As measured, unstrained MoB (I41/amd) has a volume of 10.23 Å³/atom (diffraction).
Task: estimate the LDA result for MoB [No. 141] (-1.6% (001) biaxial strain).
Answer: volume 10 Å³/atom